crystal & space group & system & method & result & lab value \\
\hline
CaSc5Pd6 (021) & Cmmm & - & r2SCAN meta-GGA & work function 3.05 eV & - \\
ZrSn2O6 & P-31m & interstitial S atom (S_i) & the study of a defect (r2SCAN, against HSE06's band edges) & defect's formation energy in mid-gap, under the growth that favours it 1.87 eV; interstitial's formation energy in mid-gap, from its element 1.87 eV & - \\
Y2Co7B3 & P6/mmm & - & r2SCAN meta-GGA & largest atomic moment 1.96 μB; magnetisation 0.48 T; size of the spin polarisation at Fermi level 61 %; lead of parallel spins over the best other order 5 meV per magnetic atom & ordered moment = 0.5 μB (for Co, Co 6i1 site, neutron diffraction), saturation moment per atom = 0.11 μB \\
Y3Mg & P63/mmc & - & r2SCAN meta-GGA & largest atomic moment 0.07 μB; magnetisation 0.00 T; size of the spin polarisation at Fermi level 0.00 %; lead of parallel spins over the best other order -4 meV per magnetic atom & - \\
Hf5Zr3N2 & Ibam & (010) surface & r2SCAN meta-GGA & work function 3.79 eV & - \\
MgAl2SiN4 & Pmn21 & - & DD-RSH-CAM & calculated band gap 6.56 eV & - \\
SrCdO2 & P4/mmm & - & r2SCAN meta-GGA & formation energy -2.07 eV/atom & - \\
ZnSnBi2 & I-42d & - & r2SCAN+rVV10 & magnetic moment 0.00 μB/atom & - \\
rhombohedral bismuth telluride & - & - & optB86b-vdW & density 7.66 g/cm³; energy above competing phases -24 meV/atom & density = 7.7 g/cm³ (rhombohedral, 293 K) \\
Eu3InO (211) & Pm-3m & - & r2SCAN meta-GGA & surface energy 0.81 J/m2 & - \\
LaNiSn2 & Cmcm & - & r2SCAN+rVV10 & volume 23.2 Å³/atom & - \\
Cs5AsS4Cl2 (110) & Amm2 & - & r2SCAN meta-GGA & surface energy 0.19 J/m2 & - \\
AcS & Fm-3m & - & r2SCAN meta-GGA & magnetic moment 0.00 μB/atom & - \\
B-phase vanadium dioxide (40-1) & - & - & r2SCAN+U+rVV10 & surface energy 1.01 J/m2 & - \\
Zr3AlO (130) & Cmcm & - & r2SCAN meta-GGA & surface energy 1.63 J/m2 & - \\
Sc5Hf5Ge6 & Amm2 & - & r2SCAN+rVV10 & shear modulus 77 GPa; Young's modulus 189 GPa & - \\
α-potassium tetrabromozincate (11-1) & - & - & r2SCAN+rVV10 & surface energy 0.22 J/m2 & - \\
PbMg17Zn18Se18S18 & P3m1 & - & HSEsol & calculated band gap 2.26 eV & - \\
OsVTe3 & P21/m & - & r2SCAN+rVV10 & formation energy -0.09 eV/atom & - \\
Ti4CN3 (100) & I4/mmm & - & r2SCAN meta-GGA & surface energy 1.61 J/m2 & - \\
Ba2Ge5Si3O18 & P-6 & - & DD-r2SCANH with spin-orbit coupling & excess of the least direct gap over the band gap by DD-r2SCANH 0.20 eV & - \\
Li2CdGeS4 & Pmn21 & - & HSE06 hybrid DFT & calculated least direct gap 3.50 eV & band gap = 3.15 eV \\
Ag2HgGeTeS3 & P1 & - & G0W0 from r2SCAN (with r2SCAN's spin-orbit coupling added) & calculated least direct gap by G0W0 with spin-orbit coupling 1.46 eV; calculated excess of the least direct gap over the band gap by G0W0 with spin-orbit coupling 0.00 eV & - \\
YCo9Si4 (101) & I4/mcm & - & r2SCAN meta-GGA & surface energy 2.28 J/m2 & - \\